| compound | symmetry | system | method | calculated band-gap energy [eV] | expt. |
|---|---|---|---|---|---|
| Ga2AlAs3 | Imm2 | (010) surface, 12.1 Å film | PBE0@PBE | 2.19 | - |
| LaCuOSe | P4/nmm | (100) surface, 8.1 Å film | PBEsol | 1.42 | bulk LaCuOSe (ZrCuSiAs type, P4/nmm): band gap = 2.8 eV |
| CuLi | P4/mmm, No. 123 | - | WC | 0.00 | - |
| (10-10) hcp Cu surface | P6_3/mmc, No. 194 | 6.6 Å thick film | PBEsol | 0.00 | bulk Cu (Fm-3m): band gap = 0 eV (a metal, no gap) |
| (0001) Al2S3 surface | R-3c, No. 167 | 5.4 Å thick film | PBE0@PBE | 3.65 | bulk Al2S3 (P61): band gap = 4.1 eV |
| InAl2GaO6 | Cm | - | PBE+D3(BJ) | 2.58 | - |
| Cu3TaSe2S2 | Cmm2 | - | PBEsol+U | 1.88 | - |
| PtSn3Se4S4 | C2/m, No. 12 | - | PBE | 0.31 | - |
| Si | Ia-3 | (110) surface, 7.0 Å film, hydrogen-capped | WC | 1.11 | bulk Si (Ia-3): band gap = 0.03 eV (far-infrared transmission) |
| β-H2NiO2 | - | nanosheet, layer number N = 1 | LDA | 0.81 | bulk H2NiO2 (P-3m1): band gap = 3.5 eV (powder, UV-Vis diffuse reflectance edge) |
| ZnCd2SeTe2 | Imm2, No. 44 | - | PBEsol | 0.64 | - |
| Ni2MgO4 | I4_1/a, No. 88 | - | PBEsol | 0.00 | - |
| CdB2H8 | P4_2nm, No. 102 | - | PBE0 | 5.71 | - |
| Cd3Br4Cl2 | P-1, No. 2 | - | r²SCAN+D4 | 3.49 | - |
| MgNaAs | P4/nmm, No. 129 | - | HSE06@PBE | 1.74 | - |
| NiAg2Al5 | Pmm2 | - | PBEsol | 0.00 | - |
| Ga2InPAs2 | I-4m2 | (100) surface, 8.1 Å film | HSE06@PBE | 1.52 | - |
| Sc2Ge4InGaTe10 | P3m1 | - | rVV10 | 0.00 | - |
| ZrBr2Cl2 | P2, No. 3 | - | r2SCAN | 3.16 | - |
| thortveitite-type In2Si2O7 | - | - | HSE06@PBE | 4.70 | - |
| Ba2PCl | R-3m | (11-20) surface, 9.2 Å film | PBEsol | 1.15 | - |
| (110) NaNO2 surface | Imm2, No. 44 | 11.9 Å thick film | r2SCAN | 2.79 | bulk NaNO2 (Imm2): optical gap = 3.22 eV (77 K, optical absorption onset) |
| Ga2SeS | P3m1 | sheet, 1 layer | PBEsol+D3(BJ) | 2.21 | - |
| (001) SnGe2O6 surface | C2/c, No. 15 | 8.0 Å thick film | HSE06 | 2.59 | - |
| (010) AlGa2In2P5 surface | Cm, No. 8 | 4.0 Å thick film | r2SCAN | 2.23 | - |
| WSi2 | - | (0001) film, about 9 Å thick, with Mo for the outermost W | PBE | 0.00 | - |
| wurtzite CdSe | - | - | HSE06@PBE | 1.30 | band gap = 1.7 eV (300 K) |
| In2TeSe | R3m | sheet, 3 layers | HSE06@PBE | 0.95 | - |
| MgCdSe2 | P3m1 | (11-20) surface, 10.7 Å film | LDA | 1.92 | - |
| Si2GeN4 | P2_1/m, No. 11 | - | HSE06@PBE | 4.97 | - |
| CdO | P4_2/mmc, No. 131 | - | PBE+U | 0.00 | CdO (phase not stated): optical gap = 2.1 eV (table mostly from optical gaps) |
| Ga2AlN3 | P3m1 | (11-20) surface, 6.4 Å film | HSE06 | 2.97 | Ga2AlN3 (alloy, P63mc): band gap = 4.09 eV (film, photoluminescence peak) |